formula	space group	experimental value	theory	volume per atom [Å3/atom]
GaAlPSb	R3m	-	PET-MAD-S 1.6 (machine-learned potential)	24.8
TaW2Si6	C2/m	-	GGA-PBEsol	13.7
Si5GeN8	Pm	-	MACE-MPA-0 (machine-learned potential)	10.9
NbZrHfAlO8	I-4, no. 82	-	GGA-PBEsol	10.4
zinc-blende ZnS	-	volume = 20.51 Å³/atom (diffraction)	RPBE	21.3
IrCo2	P-3m1	-	MACE-MPA-0 (machine-learned potential)	12.4
ordered Hf0.5Ti0.5O2	P2_1/c, no. 14	-	MACE-MPA-0 (machine-learned potential)	11.7
B20 MnGe	-	-	SevenNet-l3i5 (machine-learned potential)	13.5
GeSiO4	P-421m	-	MACE-MPA-0 (machine-learned potential)	8.9
ordered InSb0.25As0.25P0.5	P-42m, no. 111	-	PET-OMAD-S (machine-learned potential)	28.2
alpha-quartz SiO2	P3221	volume = 13.03 Å³/atom (diffraction)	GGA-PBEsol	12.9
rock-salt NaBr	Fm-3m, no. 225	volume = 26.65 Å³/atom (305 K, diffraction)	GGA-PBEsol	26.1